crystal, symmetry, case, method, remark, result, expt.
Fe4Ni, I4/m, -, EAM (force field), -, Hill-averaged shear modulus G_H 67.39 GPa; Hill Young's modulus E_H 177.6 GPa; C11 257.1 GPa; C12 90.05 GPa; C13 141.3 GPa; C33 200.6 GPa, -
Be5O4S, No. 160, "As-on-S substitution, 1-in-4 replacement", PBEsol, -, cell parameter a 2.828 Å; cell length c 35.54 Å; ⟨d⟩ from the doped site to its 4 NNs 2.081 Å; relative change in mean atomic volume 0.273 %, -
Cd2SSe, R3m, -, PET-OMat-S (machine-learned potential), -, volume 28 Å³ per atom, -
MgCd3O4, No. 221, -, PBE+D3(BJ), doubtful: it includes the strain energy of another functional's geometry, alloy formation enthalpy from the Fm-3m parent compounds MgO and CdO 94.41 meV per atom, -
Sc4SSe3Te2, -, "Br substituting for Te in a sheet, 1 in 4", PBEsol, doubtful, workfunction 5.3 eV, -
TiNbCN, No. 160, "neutral Nb vacancy, 28 atoms per supercell", PBEsol, -, mean outward relaxation of the nearest neighbours around the defect 0.036 Å; maximum host-atom displacement Δr_max 0.130 Å, -
fcc Ti (001), -, 12.2 Å thick film, PBEsol, -, workfunction 4.1 eV, Ti (P63/mmc): work function 4.33 eV
Pb3SiC2, -, "B-on-C substitution (4-fold site) in a sheet, 1-in-8 replacement", PBE, doubtful, workfunction 4.4 eV, -
CuPt-ordered GaAlAs2 (11-20), No. 160, 6.0 Å thick film, r2SCAN, doubtful: it includes the strain energy of another functional's geometry, surface energy σ 0.8 J/m^2, -
CePd2Si2, No. 139, "Ga-on-Si substitution, -1.6% biaxial strain in the (001) plane, 1/10 doping", RPBE, doubtful, total magnetization of the cell 1.788 μ_B, -
TaFe, No. 221, -, r2SCAN, -, bulk modulus B 204 GPa, -
corundum-type Ti2O3 (0001), -, 9.3 Å thick film, r2SCAN, -, density of electronic states g(E) within roughly 0.2 eV on either side of the Fermi level 0.999 states/eV per atom, -